{"compound": "CuCrS2", "space_group": "R3m", "system": "(11-20) surface, 6.9 Å film", "method": "DFT-r2SCAN", "remark": "doubtful: it includes the strain energy of another functional's geometry", "surface energy γ [J/m²]": 0.77}
{"compound": "Pb3Se2Te", "space_group": "C2/m", "system": "Na substituting for Pb (site 2 of 2), 1 in 15", "method": "DFT-PBE", "remark": "doubtful", "energy of substitution [eV]": -0.55}
{"compound": "BiSbSeTe2", "space_group": "Pm, #6", "system": "ultrathin sheet, layer count 2", "method": "r2SCAN+D3(BJ)", "average distance from each atom to its closest neighbor [Å]": 2.921, "height difference Δz between the highest and lowest atoms [Å]": 17.81, "mean spacing of neighbouring layers [Å]": 10.27}
{"compound": "ordered Hf0.5Zr0.5O2", "space_group": "P21/m, #11", "system": "(010)-oriented surface, 3.6 Å thick film", "method": "DFT-PBEsol", "theoretical bandgap energy [eV]": 3.67}
{"compound": "Li2CaSiO4", "space_group": "I-42m, #121", "system": "neutral Ca vacancy (VCa), vs. pure elements, 32 atoms/cell", "method": "DFT-r2SCAN", "E_f [eV]": 9.97}
{"compound": "SbAsP2", "space_group": "P1", "system": "sheet, 1 layer", "method": "PBE+D3(BJ)", "remark": "doubtful", "ionisation energy [eV]": 3.83}
{"compound": "rock-salt TiN", "space_group": "Fm-3m, #225", "system": "(110)-oriented surface, 5.9 Å thick film", "method": "DFT-PBE", "remark": "doubtful: it includes the strain energy of another functional's geometry", "surface energy γ [J/m²]": 2.72}
{"compound": "Y2Al5In", "space_group": "I4/mmm", "method": "DFT-PBEsol", "density of electronic states g(E) within roughly 0.4 eV on either side of the Fermi level [states/eV per atom]": 0.357}
{"compound": "CuGaAl", "space_group": "F-43m, #216", "system": "(110)-oriented surface, 8.1 Å thick film", "method": "DFT (LDA)", "theoretical bandgap energy [eV]": 0.00}
{"compound": "In4ScAlAs2N4", "space_group": "P3m1", "method": "DFT-PBEsol", "density of electronic states g(E) within roughly 0.4 eV on either side of the Fermi level [states/eV per atom]": 0.239, "enthalpy of mixing ΔH_mix from the P3m1 end members In4ScAlN6 and In4ScAlAs6 [meV per atom]": 212.5}
{"compound": "C", "space_group": "R-3m, #166", "method": "r2SCAN+rVV10", "cell volume per atom [Å³/atom]": 9.0, "lab value": "C (Fd-3m): volume = 5.67 Å³/atom (323 K, diffraction)"}
{"compound": "TiBe", "space_group": "Imma, #74", "method": "DFT-PBE", "mean interatomic distance between titanium and its 12 nearest neighbouring atoms [Å]": 2.707}